Within B3LYP, Ca2BO3F [R-3c] (remark: without LO-TO splitting) is found to have a highest zone-center phonon of 1219 cm-1.
ordered K0.5Li1.5S [R-3m] was studied in LDA (remark: doubtful: it includes the strain energy of another functional's geometry), where its formation energy equals -1.30 eV/atom.
ScTa5 [Cmmm] (pressurized to 1 GPa) was studied in PBEsol, where its bulk modulus equals 167 GPa.
Within vdW-DF-cx, Au3BiSe4 [I-42m] (remark: doubtful: it includes the strain energy of another functional's geometry) is found to have a formation energy of 0.22 eV/atom.
PbSb2S4 [R-3m] was studied in r2SCAN+rVV10, where its bulk modulus equals 40 GPa.
Within N12, C2H8BrN [C2/m] (lattice fixed to that of C2H8IN) is found to have an electron effective mass of 0.90 m_e.
Within LDA, WPBi [I4/mmm] is found to have a density of states within about 0.2 eV of the Fermi level of 0.506 states/eV per atom.
CS2 [P42/mnm] (pressurized to 4.5 GPa) was studied in PET-MAD-S 1.6+D3(BJ) (machine-learned potential) (remark: without LO-TO splitting), where its highest zone-center phonon equals 1538 cm-1. In the lab, CS2 (Cmce) at ambient pressure shows a highest zone-centre phonon of 1530 cm⁻¹ (ATR infrared).